DFT results

We ran PBE on Zr2Bi (Pmmn) and found that its cell volume per atom is 24.0 Å3/atom.
Experiment gives KZnP (P63/mmc) a volume of 24.48 Å³/atom (diffraction). When KZnP (P213, no. 198) is calculated with r2SCAN, the cell volume per atom is 23.8 Å3/atom.
When Co(OH)3 (P1, no. 1) is calculated with r2SCAN+U+rVV10, the cell volume per atom is 7.1 Å3/atom.
We ran PBE on V3O7 (I-4) and found that its cell volume per atom is 32.4 Å3/atom.